Simulation summary

SrCaHfZrO6 (F-43m) | PBEsol | volume: 13.8 Å³ per atom
trigonal WTiCN (P-3m1, #164), +0.75% biaxial strain in the (0001) plane | PBEsol | volume: 10.2 Å³ per atom
monoclinic ordered RuPtGe0.5Si1.5 (Pm, #6) | SevenNet-0 (machine-learned potential) | volume: 14.9 Å³ per atom
orthorhombic CrTaO3F2 (Cmcm, #63) | PBE+U | volume: 13.6 Å³ per atom
hexagonal Hf4GaN3 (P63/mmc, #194) | PET-OMat-S (machine-learned potential) | volume: 13.6 Å³ per atom
orthorhombic ordered Nb0.75Ta0.25O2 (C222, #21), -2% biaxial strain in the (100) plane | r2SCAN | volume: 11.7 Å³ per atom
hexagonal SiC (P-6m2, #187) | GFN1-xTB (tight binding) | volume: 11.5 Å³ per atom [experimental value: SiC (24-layer polytype, R3m): volume 10.37 Å³/atom (diffraction)]
tetragonal Rb3NbO8 (I-42m, #121) | PBE | volume: 17.8 Å³ per atom
CuAgCl2 (P4/mmm) | PBE | volume: 20.0 Å³ per atom
orthorhombic ordered Na0.5Li0.5TaSe3 (Cmmm, #65) | r2SCAN | volume: 23.4 Å³ per atom
ScPb2TaO6 (Amm2), +1% biaxial strain in the (001) plane | PBE | volume: 14.4 Å³ per atom
monoclinic ordered MoS0.25Se0.75Te (Pm, #6), -1.6% uniaxial strain along [010] | rev-vdW-DF2 | volume: 22.5 Å³ per atom
rhombohedral CoCO3 (R-3c, #167), +3% uniaxial strain along [0001] | PBE | volume: 9.7 Å³ per atom [experimental value: unstrained CoCO3 (R-3c): volume 9.37 Å³/atom (diffraction)]
monoclinic CaFe2Si4O12 (C2, #5) | PBE+U | volume: 11.7 Å³ per atom
tetragonal Fe4Co5Ni (P4/mmm, #123), -3% uniaxial strain along [100] | PBEsol | volume: 10.8 Å³ per atom
K4SbTaO6 (P3), -1.5% uniaxial strain along [0001] | PBE | volume: 17.6 Å³ per atom
Co5Ge2Si3 (P4/mmm), at 6 GPa | PET-OMat-S (machine-learned potential) | volume: 11.2 Å³ per atom
trigonal SiC2 (P-3m1, #164) | SevenNet-0 (machine-learned potential) | volume: 9.0 Å³ per atom
tetragonal PbSrTiSnO6 (P4/mmm, #123) | PBEsol | volume: 12.7 Å³ per atom
monoclinic ordered W0.5Mo0.5Se2 (P21/m, #11), -2.4% uniaxial strain along [100] | PBE+D3(BJ) | volume: 20.1 Å³ per atom
tetragonal Ni2InBi (P4mm, #99), at 4 GPa | PBE | volume: 17.9 Å³ per atom
tetragonal HfMoS4 (P-4m2, #115) | PET-OMat-S (machine-learned potential) | volume: 19.0 Å³ per atom
trigonal ordered Ge0.625Si0.375 (P3m1, #156) | AM05 | volume: 21.9 Å³ per atom
rhombohedral ordered In0.75Ga0.25P0.75As0.25 (R3m, #160), +1% biaxial strain in the (0001) plane | PBEsol | volume: 25.1 Å³ per atom
zinc-blende HgSe, -0.75% biaxial strain in the (001) plane | PET-OMAD-S (machine-learned potential) | volume: 28.7 Å³ per atom [experimental value: unstrained HgSe (F-43m): volume 28.15 Å³/atom (diffraction)]
monoclinic AuInSn (Cm, #8) | LDA | volume: 23.2 Å³ per atom
ScInGaAlO6 (R3) | MACE-MPA-0 (machine-learned potential) | volume: 10.9 Å³ per atom
orthorhombic IrNiSi2 (Pmm2, #25) | PBE | volume: 12.8 Å³ per atom
monoclinic Si2GeO6 (C2, #5) | PBEsol | volume: 13.1 Å³ per atom
orthorhombic Sc2Mn2Os3B4 (Pbam, #55) | PBE | volume: 11.2 Å³ per atom
tetragonal Ta2NbCo9 (P4/mmm, #123), at 10 GPa | PBE | volume: 11.5 Å³ per atom
trigonal Al5GaP6 (P31m, #157) | PBEsol | volume: 20.4 Å³ per atom